We ran WC on tetragonal C2 Ta1 Zr1 (P4/mmm) and found that its V/N is 11.8 Å^3/atom.

When rhombohedral Hg1 Mg2 Te5 Zn2 (R3m) is calculated with PBE, the V/N is 32.9 Å^3/atom.

When Cs3Bi (Fm-3m) is calculated with PBE, the V/N is 53.9 Å^3/atom.

We ran PET-OMAD-S (machine-learned potential) on hexagonal N2 Nb1 Ta1 (P-6m2) and found that its V/N is 10.7 Å^3/atom.

We ran vdW-DF-cx on monoclinic niobium tetrabromide (C2/m) and found that its V/N is 27.1 Å^3/atom. When NbBr4 (C2/m) is measured, the volume is 28.93 Å³/atom (298 K, diffraction).

When cadmium telluride is calculated with Stillinger-Weber (force field), the V/N is 34.4 Å^3/atom. Experiment gives it a volume of 34.01 Å³/atom (diffraction).

We ran PET-MAD-S 1.6 (machine-learned potential) on CuAu-ordered Ga₂AsP and found that its V/N is 21.5 Å^3/atom.

When orthorhombic MgSiN2 (Pna21) is calculated with PBE, the V/N is 10.8 Å^3/atom.

We ran PET-OMat-S (machine-learned potential) on tetragonal Ca1 Ge1 H1 Ni1 (P4/nmm) and found that its V/N is 15.4 Å^3/atom. In the lab, it shows a volume of 15.56 Å³/atom (diffraction).

We ran PBEsol on SnSi5 (Imm2) and found that its V/N is 22.1 Å^3/atom.

We ran GFN1-xTB (tight binding) on trigonal C6 Ge1 Si5 (P31m) and found that its V/N is 11.5 Å^3/atom.

We ran PET-MAD-S 1.6 (machine-learned potential) on orthorhombic La1 Mg4 (Fmmm) and found that its V/N is 26.9 Å^3/atom.